## stishovite (SiO₂) (P4₂/mnm), (001) surface, t_film = 9.4 Å
HSE06 results
theoretical smallest direct gap: 4.516 eV
experimental value: bulk SiO2 (P42/mnm): optical gap = 8.75 eV (single crystal, 290 K, optical absorption threshold)

## monoclinic Bi₂Se₃ (P2₁/m), (100) surface, t_film = 21.7 Å
HSEsol results
theoretical smallest direct gap: 1.626 eV
experimental value: bulk Bi2Se3 (R-3m): band gap = 0.29 eV

## Sr5N2S2 (C2/m), (010) surface, 9.7 Å film
HISS results
theoretical smallest direct gap: 1.843 eV

## RbKSe5 (Cm), (010) surface, 21.0 Å film
HISS results
theoretical smallest direct gap: 2.025 eV

## Al2B2P3As (P3m1), (11-20) surface, 5.3 Å film
r2SCAN results
theoretical smallest direct gap: 0.532 eV

## ReSTe (P-1), sheet, 2 layers
HSE06+D3 results
theoretical smallest direct gap: 1.599 eV

## orthorhombic GeS₂ (Fdd2), (010) surface, t_film = 9.4 Å
HISS results
theoretical smallest direct gap: 3.224 eV

## triclinic KHSe₃ (P-1), (100) surface, t_film = 6.3 Å
HSE06 results
theoretical smallest direct gap: 2.066 eV

## tetragonal Fr₂PoCl₄Br₂ (I4/mmm), (101) surface, t_film = 12.4 Å
HSE06 results
theoretical smallest direct gap: 4.063 eV

## YO2 (C2/m), (010) surface, 7.4 Å film
HISS results
theoretical smallest direct gap: 4.683 eV

## hexagonal InGaSeTe (P6₃mc), two-dimensional structure, number of layers: 3
HISS+SOC results
theoretical smallest direct gap: 1.603 eV

## tetragonal AgZnPS₄ (I-4), (100) surface, t_film = 5.7 Å
HSE06 results
theoretical smallest direct gap: 3.667 eV
experimental value: bulk AgZnPS4 (Pna21): band gap = 2.76 eV (powder, optical gap)

## hexagonal KBaSb (P6₃/mmc), (11-20) surface, t_film = 6.0 Å
MS2 results
theoretical smallest direct gap: 0.327 eV

## Nb3SBr7 (P3m1), sheet, 2 layers
HSE06+D3(BJ) results
theoretical smallest direct gap: 0.764 eV

## monoclinic Ca₂PbBr₆ (C2/m)
vdW-DF3-opt2 results
theoretical smallest direct gap: 3.370 eV

## trigonal Ag₂HfCl₆ (P-31m), two-dimensional structure, number of layers: 1
HISS+SOC results
theoretical smallest direct gap: 4.994 eV